[HSE06] ordered Cs0.5Rb0.5Te (space group Pmc2_1, No. 26), (001) in-plane biaxial strain of +2% (remark: without LO-TO splitting): top zone-centre optical mode = 176 cm^-1
[HSE06] Co3Ga2Ge (space group Cmmm) (remark: without LO-TO splitting): top zone-centre optical mode = 255 cm^-1
[EAM (force field)] Ag2Cu5 (space group I4/mmm, No. 139) (remark: without LO-TO splitting): top zone-centre optical mode = 236 cm^-1
[r²SCAN] MnPtCu2 (space group I4/mmm) (remark: without LO-TO splitting): top zone-centre optical mode = 237 cm^-1
[r2SCAN+D3(BJ)] Pt2S6Zr (space group C2/m, No. 12) (remark: without LO-TO splitting): top zone-centre optical mode = 355 cm^-1
[r²SCAN] chalcopyrite zinc tin nitride, (001) in-plane biaxial strain of -0.5% (remark: without LO-TO splitting): top zone-centre optical mode = 665 cm^-1
[GGA-PBEsol] La2Sc2Sn2N (space group I4/mmm) (remark: without LO-TO splitting): top zone-centre optical mode = 362 cm^-1
[GGA-PBEsol] CaP2Zn2 (space group P-3m1, No. 164), +1.5% [11-20] uniaxial strain (remark: without LO-TO splitting): top zone-centre optical mode = 297 cm^-1
[r2SCAN+D4] MgO (magnesium monoxide) (space group R3m, No. 160) (remark: without LO-TO splitting): top zone-centre optical mode = 664 cm^-1; vs observed: MgO (rocksalt, Fm-3m): highest zone-centre phonon = 401 cm⁻¹ (powder, IR absorption)
[r²SCAN] Mg2ScY3 (space group P4/mmm, No. 123), -1.5% [100] uniaxial strain (remark: without LO-TO splitting): top zone-centre optical mode = 226 cm^-1
[LDA] 2H-germanium, -1% [1-100] uniaxial strain (remark: without LO-TO splitting): top zone-centre optical mode = 301 cm^-1; vs observed: unstrained Ge (4-layer polytype, P63/mmc): highest zone-centre phonon = 299 cm⁻¹ (powder, Raman)
[GGA-PBEsol] Co2LiP2 (space group I4/mmm, No. 139) (remark: without LO-TO splitting): top zone-centre optical mode = 507 cm^-1
[r²SCAN] Hg3MgSSeTe2 (space group Pm, No. 6) (remark: without LO-TO splitting): top zone-centre optical mode = 339 cm^-1
[PET-MAD-S 1.6 (machine-learned potential)] CuTi3 (space group I4/mmm, No. 139) (remark: without LO-TO splitting): top zone-centre optical mode = 282 cm^-1
[rVV10] Hf2S3Se3Zr (space group P3m1, No. 156), at 0.5 gigapascals (remark: without LO-TO splitting): top zone-centre optical mode = 312 cm^-1
[GGA-PBEsol] Au3Nb (space group P4/nmm, No. 129), using the VAu3 cell parameters (remark: without LO-TO splitting): top zone-centre optical mode = 179 cm^-1